| Crystal | Symmetry | Case | Theory | Remark | Result | experiment |
|---|---|---|---|---|---|---|
| ordered Ta0.5Nb0.5P | No. 44 | - | DFT (LDA) | - | lowest optical phonon frequency at Γ (imaginary shown as negative) 165.3 cm⁻¹ | - |
| stannite Cu2CdSnSe4 | I-42m | - | PET-OMat-S (machine-learned potential) | - | cell volume per atom 25.3 Å3/atom | volume 24.26 Å³/atom (diffraction) |
| Li2V3TeO8 | No. 186 | - | PBE+U | - | E_f -2.25 eV/atom | - |
| RuIr2NbO8 | No. 44 | - | DFT (LDA) | - | E_f -1.77 eV/atom | - |
| beta-tin elemental silicon | No. 141 | - | PET-OMat-S (machine-learned potential) | - | cell volume per atom 15.3 Å3/atom | Si (Fd-3m): volume 20.02 Å³/atom (298 K, diffraction) |
| Ge7C | P-43m | - | DFT-PBE | - | cell volume per atom 20.5 Å3/atom | - |
| Ag9NiSn3 | No. 157 | - | DFT-PBE | - | net spin moment 0.00 Bohr magnetons per atom | - |
| Al2NP | R3m | -1.2% biaxial strain in the (0001) plane | PET-OMat-S+D3(BJ) (machine-learned potential) | without LO-TO splitting | highest optical phonon frequency at Γ 655 cm⁻¹ | - |
| Hf2TiS6 | - | free-standing 2D crystal, +1% equibiaxial in-plane strain | DFT (LDA) | - | VBM depth below vacuum 6.34 eV | - |
| WAlN2 | P3m1 | - | DFT-PBE | - | elastic constant C13 150.3 GPa; elastic constant C33 551.4 GPa; elastic constant C44 74.33 GPa; direction-averaged Drude plasma frequency 3.357 eV; bare in-plane plasma frequency ω_p,ab 3.140 eV; Drude plasma frequency for light polarized along c 3.752 eV | - |
| Cr2MnPt3Ni2 | No. 65 | - | LDA (VWN) | not the ground state | electronic density of states near the Fermi level (within about 0.2 eV) 1.497 states/eV per atom; spin polarization near E_F 22.20 %; highest spin moment of any atom 2.393 Bohr magnetons | - |
| ordered MnSe0.5Te0.5 | - | free-standing 2D crystal | DFT-PBEsol | - | net spin moment 0.70 Bohr magnetons per atom | - |
| ZrRu2N3 | I4/mmm | on the lattice of ZrNb2N3 | DFT-PBE | - | mean NN distance 2.132 Å; mean bond length between the Ru site and its 6 nearest neighbours 2.218 Å | - |
| HfO2 | P42/nmc | -3.6% biaxial strain in the (100) plane | revPBE | - | cell volume per atom 11.0 Å3/atom | unstrained HfO2 (P21/c): volume 11.53 Å³/atom (diffraction) |
| HfSSe | - | free-standing 2D crystal, +0.75% equibiaxial in-plane strain | DFT (LDA) | doubtful | VBM depth below vacuum 5.84 eV | - |
| Ca2OsH6 | No. 225 | (110) biaxial strain, ε = +2% | MACE-MPA-0 (machine-learned potential) | - | lowest optical phonon frequency at Γ (imaginary shown as negative) 133.6 cm⁻¹ | - |
| Li7TaO6 | No. 146 | (0001) biaxial strain, ε_∥ = +1.5%, ε_⊥ = 0 | MACE-MPA-0 (machine-learned potential) | - | strain energy per atom 2.959 meV atom⁻¹; avg. in-plane stress (+ = tension) 3.180 GPa | - |
| HfTaO4 | No. 115 | - | SevenNet-0 (machine-learned potential) | - | lowest optical phonon frequency at Γ (imaginary shown as negative) 77.19 cm⁻¹ | - |
| NbP (niobium monophosphide) | No. 109 | - | RPBE | - | cell volume per atom 16.3 Å3/atom | - |
| TaVSiGe | No. 25 | - | DFT-PBEsol | - | cell volume per atom 14.9 Å3/atom | - |
| Co2PtNiSi4 | No. 6 | - | MACE-MPA-0 (machine-learned potential) | - | Hill-averaged shear modulus G_H 83.41 GPa; E_Hill 217.1 GPa | - |
| MgCuZn | No. 74 | (001) biaxial strain, ε = +1.6% | PET-MAD-S 1.6 (machine-learned potential) | - | cell volume per atom 15.1 Å3/atom | - |
| orthorhombic barium metatitanate | - | uniaxial strain ε = -0.75% along [001] | DFT-PBEsol | - | strain energy per atom 0.492 meV atom⁻¹; axial stress under uniaxial loading (tensile positive) -1.414 GPa | - |
| WMo2 | P-3m1 | +3.6% biaxial strain in the (0001) plane, other dimensions held | r²SCAN+rVV10 | - | electronic density of states near the Fermi level (within about 0.2 eV) 0.527 states/eV per atom; average v_F 7.383 10⁵ m/s; strain energy per atom 78.55 meV atom⁻¹; avg. in-plane stress (+ = tension) 20.58 GPa | - |